With r2SCAN+D4, we obtain for the (110) surface plane of stishovite (SiO₂) (space group P4₂/mnm, No. 136) (8.9-Å-thick slab) a calculated band gap of 4.39 eV. Experimentally, bulk SiO2 (P42/mnm) has an optical gap of 8.75 eV (single crystal, 290 K, optical absorption threshold). Calculations on orthorhombic SnZrPb₂O₆ (space group Pmm2, No. 25) with DFT (PBEsol) yield a calculated band gap of 2.29 eV.